First-principles data

| Compound | Symmetry | Case | Method | Remark | Result | experimental value |
|---|---|---|---|---|---|---|
| monoclinic yttrium copper telluride YCuTe$_{2}$ | C2/m | - | DFT (LDA) | - | effective mass of electrons 0.47 m0 | - |
| orthorhombic Ca$_{4}$TiSiO$_{8}$ | Cmmm | - | hybrid DFT (HSE06) | - | computed minimum direct band gap 4.465 eV | - |
| rhombohedral CuGaSi$_{2}$O$_{6}$ | R3 | under 5 GPa | TASK | - | effective mass of electrons 0.42 m0 | - |
| triclinic C$_{3}$H$_{7}$PO$_{2}$ | P$\bar{1}$ | - | AK13 | doubtful | hole effective mass (harmonic mean over directions) 6.295 m0 | - |
| VS | Fm-3m | - | SevenNet-0 (machine-learned potential) | not the ground state | average volume per atom 14.7 Å³/atom | VS (P63/mmc): volume = 14.21 Å³/atom (diffraction) |
| tetragonal TaV$_{2}$Mo$_{3}$ intermetallic | I4/mmm | in the unit cell of TaNb$_{2}$Mo$_{3}$ | DFT (r2SCAN) | - | computed energy band gap 0.00 eV | - |
| α-MoB2 | P6/mmm | - | DFT (r2SCAN) | - | electronic density of states near the Fermi level (within about 0.2 eV) 0.479 states/eV per atom; average Fermi velocity 6.573 10⁵ m/s | - |
| trigonal barium tantalum cobalt oxide BaTaCoO$_{6}$ | P312 | ↑↑ spin arrangement | hybrid DFT (HSE06) | - | maximum local spin moment 1.806 μ_B | - |
| orthorhombic francium copper bromide Fr$_{4}$CuBr$_{3}$ | Cmmm | - | PET-MAD-S 1.6+D3(BJ) (machine-learned potential) | doubtful: it relaxed to a cell whose proportions differ from the given one's by over 8%; without LO-TO splitting | highest-frequency Γ mode without LO–TO splitting 84 cm⁻¹ | - |
| CH7Al3O | P-1 | - | HSE06+BSE | - | binding energy of the lowest zero-momentum exciton 0.945 eV; lowest bright exciton energy 2.274 eV | - |
| rhombohedral W$_{4}$Mo$_{3}$ intermetallic | R$\bar{3}$m | (0001) biaxial strain, ε = -2.4% | DFT (r2SCAN) | - | electronic density of states near the Fermi level (within about 0.2 eV) 0.472 states/eV per atom; E(ε) − E(0) 29.54 meV per atom; mean biaxial stress (tension positive) -12.50 GPa | - |
| trigonal Ge$_{3}$Cl$_{2}$Br$_{4}$ | P$\bar{3}$m1 | (0001) biaxial strain, ε = +1.2% | GLLB-SC | doubtful | hole effective mass (harmonic mean over directions) 1.305 m0 | - |
| GdCuO3 | R-3c | - | DFT (PBEsol) | - | ΔH$_{f}$ -2.04 eV per atom | - |
| trigonal ordered Sn$_{0.5}$Ge$_{0.4375}$Si$_{0.0625}$ | P3m1 | (11$\bar{2}$0) biaxial strain, ε = +1.5% | TM | - | computed energy band gap 0.00 eV | - |
| orthorhombic tantalum disulphide (TaS$_{2}$) | Fmm2 | starting space group Fmm2 | r2SCAN+D3(BJ) | - | a-axis lattice constant 3.327 angstrom; lattice parameter b 12.37 angstrom; c-axis lattice parameter 5.735 angstrom; ρ 6.900 g/cm³; average nearest-neighbor distance 2.463 angstrom; minimum pair distance r$_{min}$ around Ta sites 2.463 angstrom | TaS2 (hexagonal): density = 6.86 g/cm³ (298 K) |
| monoclinic Zr$_{2}$PtNi intermetallic | P2$_{1}$/m | - | DFT (r2SCAN) | - | electronic density of states near the Fermi level (within about 0.2 eV) 0.509 states/eV per atom | - |